Within DD-r2SCANH, tetragonal Sn₂TiO₄ (tin titanium oxide) (P4₂/mbc) is found to have a theoretical max. energy gap near EF of 2.305 eV and a theoretical electronic gap between occupied and empty levels of 2.305 eV. As measured, it has a band gap of 1.5 eV (powder, surface photovoltage spectroscopy).

A neutral I vacancy (site 1 of 3) in Rb2CoI4 (P21/m) (28-atom cell) was studied in HSE06 hybrid DFT (remark: doubtful), where its theoretical max. energy gap near EF equals 1.447 eV.

A neutral interstitial hydrogen atom (Hᵢ) in orthorhombic PbTi₂SnO₆ (lead titanium tin oxide) (Amm2) (simulation box of 30 atoms) was studied in AM05, where its theoretical max. energy gap near EF equals 1.443 eV and its theoretical electronic gap between occupied and empty levels equals 0.000 eV.

rhombohedral BaSrSe₂O₆ (R-3) was studied in HSEsol, where its theoretical max. energy gap near EF equals 5.647 eV and its theoretical electronic gap between occupied and empty levels equals 5.647 eV.

Within HSE06+D3, orthorhombic silicon(IV) selenide (Ibam) is found to have a theoretical max. energy gap near EF of 2.961 eV and a theoretical electronic gap between occupied and empty levels of 2.961 eV. As measured, SiSe2 (phase not stated) has a band gap of 2.4 eV.

A neutral Be-on-Zn antisite in MgBeZn2O4 (I-42m) (40-atom cell) was studied in DD-r2SCANH, where its theoretical max. energy gap near EF equals 5.257 eV and its theoretical electronic gap between occupied and empty levels equals 5.257 eV.

Within HSE06 hybrid DFT, triclinic Al₇P₃As₄ (P1) is found to have a theoretical max. energy gap near EF of 2.114 eV and a theoretical electronic gap between occupied and empty levels of 2.114 eV.

rhombohedral K₃Cu₃As₂ (potassium copper arsenide) (R-3m) was studied in HSE06 hybrid DFT, where its theoretical max. energy gap near EF equals 2.048 eV and its theoretical electronic gap between occupied and empty levels equals 2.048 eV.

A neutral oxygen self-interstitial (Oᵢ) in trigonal Ba₃HfFe₂O₉ (barium hafnium iron oxide) (P-3m1) (simulation box of 30 atoms) was studied in HSE06 hybrid DFT (remark: doubtful: the run may have ended in a false, metastable or unconverged electronic or spin state), where its theoretical max. energy gap near EF equals 0.461 eV, its theoretical electronic gap between occupied and empty levels equals 0.461 eV, its net spin magnetization integrated over the cell equals 8 μ_B and its largest on-site spin moment equals 3.700 μ_B.

Within r2SCAN meta-GGA, scandium on the yttrium site (ScY) in monoclinic YPb₂SbO₆ (C2/m) (1 out of 4) is found to have a theoretical max. energy gap near EF of 2.794 eV and a theoretical electronic gap between occupied and empty levels of 2.794 eV.

Gallium on the cadmium site (GaCd) in cubic BeCd₃Te₄ (beryllium cadmium telluride) (P-43m) (1 out of 12) was studied in r2SCAN meta-GGA, where its theoretical max. energy gap near EF equals 1.252 eV and its theoretical electronic gap between occupied and empty levels equals 0.000 eV.

Within HSE06 hybrid DFT, a neutral gallium self-interstitial (Gaᵢ) in triclinic In₆GaSb₇ (indium gallium antimonide) (P1) (simulation box of 28 atoms) is found to have a theoretical max. energy gap near EF of 0.405 eV and a theoretical electronic gap between occupied and empty levels of 0.000 eV.